When HfTi2ZrO (P4/mmm) is calculated with r2SCAN, the volumetric mass density is 7.787 g/cm³, the mean nearest-neighbour distance is 2.333 angstrom, the mean separation ⟨d⟩ between hafnium and its 2 closest neighbors is 2.223 angstrom and the mean separation ⟨d⟩ between titanium and its 2 closest neighbors is 2.139 angstrom.
We ran PBEsol on CdHgZn3S5 (Pm) and found that its volumetric mass density is 5.175 g/cm³, its mean nearest-neighbour distance is 2.359 angstrom, its a is 6.763 angstrom, its b-axis lattice constant is 3.915 angstrom, its c-axis length is 16.39 angstrom and its conventional unit cell angle β is 97.94 °.
When ordered LuSe0.25S0.75 (Pm-3m) is calculated with r2SCAN, the volumetric mass density is 9.093 g/cm³, the mean nearest-neighbour distance is 2.713 angstrom, the a is 5.426 angstrom, the mean separation ⟨d⟩ between sulfur and its 6 closest neighbors is 2.713 angstrom and the mean separation ⟨d⟩ between selenium and its 6 closest neighbors is 2.713 angstrom.
When YSc5Ga2O2 (Amm2) is calculated with r2SCAN, the volumetric mass density is 4.636 g/cm³, the mean nearest-neighbour distance is 2.382 angstrom, the a is 8.941 angstrom, the b-axis lattice constant is 3.403 angstrom, the c-axis length is 11.42 angstrom and the mean separation ⟨d⟩ between yttrium and its 2 closest neighbors is 2.390 angstrom.
We ran PBEsol on ordered SrHf0.5Zr0.5O3 (P4/m) and found that its volumetric mass density is 6.588 g/cm³, its a is 5.731 angstrom, its c-axis length is 4.151 angstrom, its mean separation ⟨d⟩ between zirconium and its 6 closest neighbors is 2.082 angstrom and its mean separation ⟨d⟩ between hafnium and its 6 closest neighbors is 2.068 angstrom.
We ran r2SCAN on thiospinel NiRh2S4 and found that its volumetric mass density is 5.781 g/cm³, its mean nearest-neighbour distance is 2.231 angstrom, its a is 9.664 angstrom and its mean separation ⟨d⟩ between nickel and its 4 closest neighbors is 2.176 angstrom. As measured, it has a = 9.71 Å (cubic spinel, ceramic, X-ray diffraction).
We ran HSE06+D3 on ordered InSbSe0.75S0.25 (Cm) and found that its volumetric mass density is 5.052 g/cm³, its mean nearest-neighbour distance is 2.659 angstrom, its a is 13.54 angstrom, its b-axis lattice constant is 8.088 angstrom, its c-axis length is 8.557 angstrom and its conventional unit cell angle β is 121.5 °.
When ordered Cs0.25Rb0.75BaAs0.5Sb0.5 (I4mm) is calculated with HSE06, the volumetric mass density is 3.814 g/cm³, the mean nearest-neighbour distance is 3.405 angstrom, the a is 8.259 angstrom, the c-axis length is 17.00 angstrom, the avg. NN distance (Cs) is 3.609 angstrom and the avg. NN distance (Rb) is 3.519 angstrom.
We ran HSE06 on BaPbMgF6 (Cmcm) and found that its volumetric mass density is 6.163 g/cm³, its mean nearest-neighbour distance is 2.193 angstrom, its a is 5.620 angstrom, its b-axis lattice constant is 16.49 angstrom, its c-axis length is 5.616 angstrom and its mean separation ⟨d⟩ between barium and its 12 closest neighbors is 2.864 angstrom.
When Zr6IrBi2 (P-62m) is calculated with r2SCAN, the volumetric mass density is 9.429 g/cm³, the mean nearest-neighbour distance is 2.897 angstrom, the a is 7.981 angstrom, the c-axis length is 3.695 angstrom and the mean separation ⟨d⟩ between bismuth and its 9 closest neighbors is 3.066 angstrom.
We ran r2SCAN on Ta5WAs6 (Amm2) and found that its volumetric mass density is 12.68 g/cm³, its mean nearest-neighbour distance is 2.593 angstrom, its a is 12.49 angstrom, its b-axis lattice constant is 3.451 angstrom, its c-axis length is 9.348 angstrom and its mean separation ⟨d⟩ between tungsten and its 5 closest neighbors is 2.602 angstrom.
When Cu2VSe2S2 (Cmm2) is calculated with r²SCAN+D3(BJ), the volumetric mass density is 4.412 g/cm³, the mean nearest-neighbour distance is 2.227 angstrom, the a is 7.538 angstrom, the b-axis lattice constant is 7.815 angstrom, the c-axis length is 5.113 angstrom and the mean separation ⟨d⟩ between sulfur and its 3 closest neighbors is 2.221 angstrom.